{"formula": "CuSbTe2", "sg": "#160", "case": "pressure: 2 GPa", "xc": "PET-MAD-S 1.6 (machine-learned potential)", "remark": "doubtful: it relaxed to a cell whose proportions differ from the given one's by over 8%", "volume [A^3/atom]": 30.3}
{"formula": "ordered InGa0.5Al0.5S3", "sg": "#8", "xc": "PBEsol", "volume [A^3/atom]": 21.8}
{"formula": "MgSnSiO5", "sg": "Amm2", "case": "+0.8% uniaxial strain along [001]", "xc": "r²SCAN", "volume [A^3/atom]": 11.1}
{"formula": "gamma-Zn8Cu5", "case": "ε_biax = -0.5% in the (001) plane", "xc": "PET-OMat-S (machine-learned potential)", "volume [A^3/atom]": 13.3, "measured": "unstrained Zn8Cu5 (I-43m): volume 13.46 Å³/atom (diffraction)"}
{"formula": "BaSnZr2O6", "sg": "Pmm2", "case": "-1% biaxial strain in the (001) plane", "xc": "r²SCAN", "volume [A^3/atom]": 14.6}
{"formula": "AlInGa2As4", "sg": "P-4m2", "case": "-0.75% uniaxial strain along [110]", "xc": "MACE-MPA-0 (machine-learned potential)", "volume [A^3/atom]": 25.0}
{"formula": "Ti2PbSnO6", "sg": "#99", "xc": "MACE-MPA-0 (machine-learned potential)", "volume [A^3/atom]": 14.6}
{"formula": "α-VNaO3", "case": "ε_biax = -2% in the (001) plane", "xc": "PBE", "volume [A^3/atom]": 14.4, "measured": "unstrained VNaO3 (Cc): volume 13.74 Å³/atom (diffraction)"}
{"formula": "MnNiP", "sg": "P-62m", "case": "-1.5% biaxial strain in the (0001) plane", "xc": "SevenNet-l3i5 (machine-learned potential)", "volume [A^3/atom]": 11.3}
{"formula": "ordered NbW0.5Mo0.5S4", "sg": "#8", "case": "under uniaxial strain of -4.5% in the [001] direction", "xc": "PBE+D3(BJ)", "volume [A^3/atom]": 17.4}
{"formula": "cubic K3Sb", "case": "pressure: 3 GPa", "xc": "r²SCAN", "volume [A^3/atom]": 32.7, "measured": "K3Sb (Fm-3m) at ambient pressure: volume 38.29 Å³/atom (diffraction)"}
{"formula": "Cs2Ba3Sr3", "sg": "R3m", "case": "+1% uniaxial strain along [0001]", "xc": "PBE", "volume [A^3/atom]": 67.6}
{"formula": "ordered Sn0.2Ge0.1Si0.7", "sg": "#44", "xc": "PBEsol", "volume [A^3/atom]": 22.8}
{"formula": "Ag2Lu", "sg": "#139", "xc": "PBE", "volume [A^3/atom]": 20.7}
{"formula": "WMoIrO9", "sg": "P4mm", "case": "at 6 GPa", "xc": "PBEsol", "volume [A^3/atom]": 13.1}
{"formula": "1T-TaTe2", "sg": "#164", "xc": "LDA", "volume [A^3/atom]": 25.5, "measured": "TaTe2 (C2/m): volume 26.32 Å³/atom (diffraction)"}
{"formula": "AlSc5N6", "sg": "#12", "case": "ε_biax = +1% in the (001) plane", "xc": "SevenNet-0 (machine-learned potential)", "volume [A^3/atom]": 11.2}
{"formula": "SiGe", "sg": "P3m1", "case": "-0.75% biaxial strain in the (0001) plane", "xc": "GFN1-xTB (tight binding)", "volume [A^3/atom]": 22.9}
{"formula": "tetragonal BaO2", "sg": "#139", "xc": "optB88-vdW", "volume [A^3/atom]": 16.9, "measured": "volume 16.33 Å³/atom (diffraction)"}
{"formula": "AlGa2Sb3", "sg": "#44", "xc": "LDA", "volume [A^3/atom]": 28.0}
{"formula": "Nb4HfC5", "sg": "#166", "xc": "PET-OMat-S (machine-learned potential)", "volume [A^3/atom]": 11.6}
{"formula": "Ni6PtFe", "sg": "#25", "case": "ε_biax = -1% in the (010) plane", "xc": "EAM (force field)", "volume [A^3/atom]": 11.0}
{"formula": "Sc4Al3N7", "sg": "R-3m", "xc": "MACE-MPA-0+D3(BJ) (machine-learned potential)", "volume [A^3/atom]": 10.0}
{"formula": "CoW2B2", "sg": "#71", "case": "under uniaxial strain of -0.5% in the [100] direction", "xc": "PET-OMAD-S (machine-learned potential)", "volume [A^3/atom]": 10.1, "measured": "unstrained CoW2B2 (Immm): volume 10.26 Å³/atom (diffraction)"}
{"formula": "Nb6PtPd", "sg": "P4/mmm", "case": "+1% biaxial strain in the (110) plane", "xc": "PBE", "volume [A^3/atom]": 17.5}
{"formula": "Zn2ScSe3F", "sg": "#187", "xc": "optB88-vdW", "volume [A^3/atom]": 18.1}
{"formula": "VNb7", "sg": "#10", "case": "under uniaxial strain of +0.8% in the [010] direction", "xc": "PET-OMAD-S (machine-learned potential)", "volume [A^3/atom]": 17.0}
{"formula": "LaP5", "sg": "P21/m", "case": "+0.75% biaxial strain in the (001) plane", "xc": "PBEsol", "remark": "doubtful: this method may have relaxed the cell to another structure than the given one", "volume [A^3/atom]": 20.0}
{"formula": "GaIn2P2As", "sg": "#156", "xc": "PET-MAD-S 1.6 (machine-learned potential)", "volume [A^3/atom]": 24.8}
{"formula": "PbGe3", "sg": "#115", "xc": "PBEsol", "volume [A^3/atom]": 27.0}
{"formula": "NbWS3Se", "sg": "P3m1", "xc": "PBE+D3(BJ)", "volume [A^3/atom]": 18.6}
{"formula": "Cd3SeTe2", "sg": "Imm2", "case": "+1.5% biaxial strain in the (010) plane", "xc": "bond-order (force field)", "volume [A^3/atom]": 32.3}